DFT results

Within PET-MAD-S 1.6 (machine-learned potential), Pb3CdS2Se2 (R3m) (shear strain of +3.6% between the [11-20] and [1-100] directions) is found to have a lowest zone-center optical phonon frequency (negative if imaginary) of 32.70 1/cm.

WTiRh6 (P-6m2) was studied in hybrid DFT (HSE06) (remark: doubtful: it includes the strain energy of another functional's geometry), where its enthalpy of formation equals -0.58 eV per atom.

Within MS1, Ag4CuIn (P3m1) (remark: doubtful: it includes the strain energy of another functional's geometry) is found to have an enthalpy of formation of 0.08 eV per atom.

Mn2FeZn (F-43m) was studied in DFT (r2SCAN), where its lowest zone-center optical phonon frequency (negative if imaginary) equals 153.8 1/cm.

AlInNb2O8 (Cm) was studied in DFT-PBEsol, where its mean high-frequency relative permittivity equals 4.349 and its long-wavelength refractive index n∞ averaged over polarisation directions equals 2.085.

trigonal BaSi2 (P-3m1) ((10-10) plane strained biaxially by -1.5%) was studied in DFT-PBEsol (remark: without LO-TO splitting), where its highest optical phonon frequency at Γ equals 431 1/cm. When BaSi2 (orthorhombic, Pnma) is measured, the highest zone-centre phonon is 486 cm⁻¹ (film, Raman microscopy).

Within hybrid DFT (HSE06), SnHfO4 (Pmmm) is found to have an enthalpy of formation of -2.64 eV per atom.

BeZn2S2Te (P3m1) was studied in M06-HF, where its theoretical band gap equals 6.45 eV.